Simulation summary

[DFT (r2SCAN)] CsCuTe (P63/mmc): r2SCAN-calculated ε_inf = 6.44
[r²SCAN+rVV10] RuY2Cl2 (R-3m, #166) (remark: the magnetic order is undecided): net magnetic moment μ = 0.1 μB/atom
[r²SCAN+rVV10] lithium hydride (P63/mmc, #194): E_f = -0.5 eV/atom; vs experimental value: LiH (rock salt, Fm-3m): formation enthalpy = -90 kJ/mol, or -0.466 eV/atom (298 K)
[DFT (r2SCAN)] Li4PCl (I41/amd): density ρ = 1.52 g/cc, cohesive energy per atom = 2.99 eV/atom
[r²SCAN+rVV10] BiSbO3 (P21/c, #14): average volume per atom = 17 Å3/atom
[r²SCAN+rVV10] PrPO4 (I41/a), no spin: E_f = -3.3 eV/atom; vs experimental value: PrPO4 (P21/c): formation enthalpy = -3.426 eV/atom (powder, 298 K, oxide melt solution calorimetry)
[DFT (r2SCAN)] Ta4N5 (I4/m, #87): electron-phonon resistivity at 300 K along the direction of highest conductivity = 47.41 μΩ·cm, ratio of the largest to the smallest principal resistivity = 2.41, phonon-limited resistivity at 77 K from the Ziman formula (r2SCAN) = 15.85 μΩ·cm, r2SCAN phonon-limited TCR at 300 K = 0.36 % per K, τ_Drude (300 K, r2SCAN) = 2.2 fs, Drude plasma frequency calculated with r2SCAN = 5.35 eV
[vdW-DF-cx] TlAuO2 (Cmcm): net magnetic moment μ = 0.0 μB/atom
[DFT (r2SCAN)] Sc2BeS4 (Fd-3m, #227): net magnetic moment μ = 0.0 μB/atom
[DFT (r2SCAN)] InPS4 (I-4, #82): density ρ = 3.04 g/cc, decomposition energy ΔEd (compound minus competing phases) = -7 meV atom⁻¹, cohesive energy per atom = 3.43 eV/atom; vs experimental value: density = 3.16 g/cm³ (tetragonal)
[r²SCAN+rVV10] Zr2BN (R-3m, #166): net magnetic moment μ = 0.0 μB/atom
[r²SCAN, with a core hole] Li4Zn(CN2)C (P-6m2), element: C: site-averaged carbon 1s XPS binding energy calculated with a core hole = 285.27 eV, maximum C 1s BE difference between sites = 4.79 eV
[r²SCAN+rVV10] m-hafnium(IV) oxide: density ρ = 10.20 g/cc, decomposition energy ΔEd (compound minus competing phases) = -401 meV atom⁻¹, cohesive energy per atom = 7.99 eV/atom; vs experimental value: density = 10.108 g/cm³ (monoclinic, baddeleyite type, 298 K, X-ray density), cohesive energy = 7.6959 eV per atom (monoclinic, 0 K)
[r²SCAN+rVV10] BeRaCl4 (I41/a, #88): E_f = -2.3 eV/atom
[an independent-particle absorption spectrum (r²SCAN, shifted to HSE06's gap)] Hg6PF9Te4 (I4/m, #87): 589 nm birefringence = 0.030, n(589 nm) = 2.41, calculated absorption onset offset E_onset − Eg = 0.40 eV
[DFT (r2SCAN)] dibismuth triselenide (C2/m, #12): ε∞ = 14.50; vs experimental value: Bi2Se3 (R-3m): electronic permittivity = 25.6 (in the basal plane, infrared reflectivity)
[r²SCAN+rVV10] AcBa2N2Cl (P-3m1, #164): density ρ = 6.29 g/cc, decomposition energy ΔEd (compound minus competing phases) = 8 meV atom⁻¹, cohesive energy per atom = 4.75 eV/atom
[DFT (r2SCAN)] Pd2BaSi (Pmmn, #59): E_f = -0.7 eV/atom
[r²SCAN+rVV10] Cs2SiSb2 (Ibam, #72): low-frequency dielectric constant = 10
[PBEsol, with HSE06's band energies] LiKTe (P4/nmm, #129), carriers: electrons: n-type density-of-states effective mass from HSE06 bands = 0.25 m_0
[hybrid DFT (HSE06)] zinc carbodiimide (Cmc21, #36): calculated band-gap energy = 4.4 eV; vs experimental value: ZnCN2 (I-42d): band gap = 4.32 eV (indirect gap)
[DFT (r2SCAN)] mercury(I) tungstate (C2/c, #15): density ρ = 9.39 g/cc, decomposition energy ΔEd (compound minus competing phases) = -29 meV atom⁻¹, cohesive energy per atom = 4.39 eV/atom
[an optimally tuned hybrid with spin-orbit coupling] TiBi12O20 (I23, #197): calculated band-gap energy = 3.4 eV; vs experimental value: optical gap = 2.9 eV (sillenite, approximate absorption edge)
[r²SCAN+rVV10] CuRbS (Cmcm, #63): calculated min. direct gap = 2.27 eV
[r²SCAN+rVV10] MgKP (P4/nmm, #129): density ρ = 2.13 g/cc, decomposition energy ΔEd (compound minus competing phases) = -172 meV atom⁻¹, cohesive energy per atom = 2.91 eV/atom
[a learned potential, harmonic, on a structure that the potential relaxed and DFT didn't] caesium hexafluoroantimonate (Cmmm, #65): wavenumber of the lowest-lying q = 0 optical phonon computed with an ML potential (negative for an unstable mode) = -34 cm⁻¹, highest Γ-point phonon frequency without LO-TO splitting (machine-learning potential) = 669 cm⁻¹, MLIP-predicted frequency of the softest cell-doubling mode (negative for an unstable mode) = -44 cm⁻¹, wavenumber of the largest imaginary mode from a machine-learned force field (written as negative, 0 if absent) = -44 cm⁻¹, highest phonon frequency from a machine-learned interatomic potential = 710 cm⁻¹
[at 0 K, r²SCAN] CsSbCO3F2 (P21, #4): maximum rij^S = 4.45 pm/V, largest clamped electro-optic figure of merit n³r/ε with ε along the field = 2.56 pm/V, maximum clamped electro-optic figure of merit n³r = 19.5 pm/V
[the Bethe-Salpeter equation (on r²SCAN's bands)] K4HBr3 (Pm-3m, #221): BSE binding energy of the lowest singlet exciton = 1.504 eV, E(first bright exciton) − E(S1) = 0.000 meV, offset above S1 of the lowest singlet exciton that is not optically dark = 0.000 meV, total oscillator strength per unit volume of the lowest-energy bright exciton = 5.77 per nm³, oscillator strength f of the lowest-energy bright exciton, maximized over light polarization = 5.8 per nm³, exciton singlet–triplet splitting = 764.1 meV
[DFT (r2SCAN)] BiNa2SbS4 (P2/m, #10): density ρ = 4.48 g/cc, decomposition energy ΔEd (compound minus competing phases) = 34 meV atom⁻¹, cohesive energy per atom = 3.16 eV/atom
[DFT (r2SCAN)] CuLiS4 (P2/m, #10): middle principal plasma frequency normalised by the highest = 0.85, a* − b* = -21
[PBEsol, for the best-conducting or the mean polarisation] Ti2Li3O5 (C2/m, #12), wavelength: 633, thickness: 200: lowest plasmon energy for the most conductive or the average polarisation = 1.89 eV
[r²SCAN+rVV10] Rb2BaAu3Sb3 (P63/mcm): E_f = -0.6 eV/atom